Calculated properties

Task: estimate the r²SCAN result for β-LiAg (space group Pm-3m, #221).
Answer: B<sub>0</sub> 48 GPa

Q: What does r²SCAN+rVV10 give for Sb<sub>2</sub>Te<sub>3</sub> (space group P-3m1, #164)?
A: The B<sub>0</sub> is 30 GPa.
Experiment gives Sb2Te3 (R-3m) a bulk modulus of 40 GPa (equation of state with B' = 4.0).

Q: What does r²SCAN+rVV10 give for TlSrCl<sub>3</sub> (space group Pnma, #62)?
A: The B<sub>0</sub> is 22 GPa.

Task: estimate the r²SCAN+rVV10 result for cubic ScB<sub>12</sub>.
Answer: B<sub>0</sub> 226 GPa

Q: What does r²SCAN+U give for CuCrO<sub>4</sub> (space group Cmcm, #63)?
A: The B<sub>0</sub> is 82 GPa.

Q: What does r²SCAN+D4 give for Ge<sub>2</sub>Te<sub>3</sub> (space group C2/m, #12)?
A: The B<sub>0</sub> is 10 GPa.

Task: estimate the r²SCAN+rVV10 result for KTlO (space group C2/m, #12).
Answer: B<sub>0</sub> 28 GPa

Task: estimate the r²SCAN result for Mn(NO<sub>3</sub>)<sub>2</sub> (space group Pa-3, #205).
Answer: B<sub>0</sub> 35 GPa